Simulation summary

Ga2AlAs3 [I-4m2, no. 119] by GGA-PBEsol (remark: without LO-TO splitting) → highest Γ-point phonon frequency 372 cm-1
LiTaO3 [P6_322, no. 182] by PET-OMAD-S (machine-learned potential) → bulk modulus 184 GPa [measured: LiTaO3 (trigonal, R3c): bulk modulus 126.36 GPa (298 K, adiabatic, Hill average of single-crystal elastic constants)]
zinc-blende CdTe [F-43m], at 3 GPa by GGA-PBEsol → Voigt–Reuss–Hill shear modulus 12.60 GPa, VRH-averaged elastic modulus E 35.12 GPa, C11 64.86 GPa, C12 50.45 GPa, C44 18.32 GPa [measured: CdTe (F-43m) at ambient pressure: shear modulus 14.2 GPa, Young's modulus 36.5 GPa, C11 53.8 GPa (293 K), C12 36.8 GPa (298 K); CdTe (cubic, F-43m) at ambient pressure: C44 19.9 GPa (single crystal)]
TaWTi2 [F-43m, no. 216], fixed TaWMo2 cell by GGA-PBEsol (remark: without LO-TO splitting) → highest Γ-point phonon frequency 229 cm-1
KN3 [R-3m, no. 166] by SevenNet-l3i5+D3(BJ) (machine-learned potential) → E_form -0.29 eV per atom [measured: KN3 (I4/mcm): formation enthalpy -0.33 kcal/mol]
θ-TaN [P-6m2, no. 187], +2.25% [1-100] uniaxial strain, lateral dimensions fixed by GGA-PBEsol (remark: without LO-TO splitting) → highest Γ-point phonon frequency 533 cm-1
ordered AlAs0.5Sb0.5 [P-4m2, no. 115], (001) plane strained biaxially by -0.75% by PET-OMat-S (machine-learned potential) → E_strained − E_unstrained 0.847 meV/atom, half-trace of the in-plane stress tensor (compression negative) -0.678 GPa
ordered Al0.5Ga0.5P [P-4m2, no. 115] by GFN1-xTB (tight binding) → mean atomic volume 21.9 Å³/atom
ordered Hf0.25Ti0.75NiSn [P-43m, no. 215] by PET-OMAD-S (machine-learned potential) → Voigt–Reuss–Hill shear modulus 69.91 GPa, VRH-averaged elastic modulus E 177.9 GPa, maximum zone-centre vibrational frequency of the computational cell 261.5 cm-1, HfNiSn–TiNiSn mixing energy (F-43m endmembers as reference) 7.543 meV/atom, ν (Hill average) 0.272, speed of sound (longitudinal, polycrystalline) 5.198 km/s
B2 CoAl [Pm-3m, no. 221], +1% [001] uniaxial strain by EAM (force field) → E_strained − E_unstrained 0.662 meV/atom, σ (uniaxial, tension positive) 1.957 GPa
cubic Cs2AgSbCl6 by GGA-PBEsol → mean atomic volume 29.5 Å³/atom [measured: volume 30.32 Å³/atom (213 K, diffraction)]
KF [Fm-3m, no. 225] by GGA-PBE → computed bandgap energy 5.96 eV [measured: band gap 10.7 eV (rocksalt)]